Simulation summary

GFN1-xTB (tight binding) run on Ga3In2As4Sb in Cm finished: volume per atom = 25.5 Å³/atom
WC run on FeSi2 in Fm-3m, +3.6% biaxial strain in the (001) plane finished: volume per atom = 13.2 Å³/atom [lab value: unstrained FeSi2 (P4/mmm): volume = 12.88 Å³/atom (diffraction)]
LDA run on ordered CoSi1.5Ge0.5 in Pn-3m finished: volume per atom = 12.7 Å³/atom
rev-vdW-DF2 run on MoVC2 in P63/mmc finished: volume per atom = 9.9 Å³/atom
LDA run on Sc4P3Se in Pm-3m finished: volume per atom = 17.9 Å³/atom
LDA run on GeO2 in Ibam, at p = 6 GPa (remark: doubtful: it relaxed to a cell whose proportions differ from the given one's by over 8%) finished: volume per atom = 11.1 Å³/atom [lab value: GeO2 (P42/mnm) at ambient pressure: volume = 9.22 Å³/atom (diffraction)]
GGA-PBEsol run on CuSnBi in F-43m finished: volume per atom = 23.7 Å³/atom
r²SCAN run on SnSi4Ge2C in Pm, -1% biaxial strain in the (001) plane finished: volume per atom = 19.2 Å³/atom
BEEF-vdW run on In2HfN2 in R-3m finished: volume per atom = 18.5 Å³/atom
vdW-DF run on CaLaGaSi in Amm2 finished: volume per atom = 27.1 Å³/atom
GGA-PBEsol run on Mg2Sc6FeCo3 in I4mm finished: volume per atom = 17.3 Å³/atom
GGA-PBEsol run on Rb2LiInBr2Cl4 in P-1 finished: volume per atom = 28.4 Å³/atom
GGA-PBEsol run on InAl2N3 in Imm2, +2.4% equibiaxial strain in (001) finished: volume per atom = 12.1 Å³/atom
r²SCAN run on TiTe in P-6m2 finished: volume per atom = 21.2 Å³/atom [lab value: TiTe (P63/mmc): volume = 20.34 Å³/atom (diffraction)]
GGA-PBEsol run on TiV3C2N2 in I4/mmm finished: volume per atom = 8.8 Å³/atom
r²SCAN run on Nb2Ru in P-3m1, at p = 2 GPa finished: volume per atom = 16.2 Å³/atom
HSE run on CdHg2SeTe2 in I-4m2 finished: volume per atom = 33.3 Å³/atom
r²SCAN run on RbAu in Fm-3m finished: volume per atom = 42.2 Å³/atom [lab value: RbAu (Pm-3m): volume = 34.41 Å³/atom (293 K, diffraction)]
r²SCAN run on V2CGe in P63/mmc finished: volume per atom = 11.7 Å³/atom
rVV10 run on TiSnTaS6 in P3m1 finished: volume per atom = 21.1 Å³/atom
r²SCAN run on chalcopyrite AgGaSe2 finished: volume per atom = 24.9 Å³/atom [lab value: volume = 24.26 Å³/atom (diffraction)]
r²SCAN run on Ga2NP in R3m, +2% [1-100] uniaxial strain finished: volume per atom = 15.8 Å³/atom
GGA-PBEsol run on TiCu2Si in P4/mmm finished: volume per atom = 12.8 Å³/atom
HSE03+SOC run on ScPdAuZn in F-43m finished: volume per atom = 16.7 Å³/atom
r²SCAN run on Zr5Te in C2/m finished: volume per atom = 22.9 Å³/atom
HSE12s run on Hf2V3Cr in R-3m finished: volume per atom = 15.7 Å³/atom
GGA-PBEsol run on AlB2PAs2 in Imm2, -1% [010] uniaxial strain finished: volume per atom = 15.6 Å³/atom
GGA-PBEsol run on AgCd2GaSe2S2 in Fmm2 finished: volume per atom = 24.4 Å³/atom
HSE run on TaRh5 in Cmmm finished: volume per atom = 14.1 Å³/atom
Stillinger-Weber (force field) run on CdZn5S4Te2 in P3m1 finished: volume per atom = 23.5 Å³/atom
GGA-PBEsol run on Mo3Ag in Cmmm finished: volume per atom = 15.6 Å³/atom
GGA-PBEsol run on Ga4PSb3 in Cmmm finished: volume per atom = 21.5 Å³/atom